According to rSCAN, TiNbSi$_{4}$ [C2/m] has a computed energy band gap of 0.00 eV.
At the HSE06@PBE level, orthorhombic TaNaO$_{3}$ [Pnma] shows a computed energy band gap of 4.51 eV. Measurements on TaNaO3 (Pnma) find a band gap of 4.0 eV (perovskite, powder, diffuse reflectance).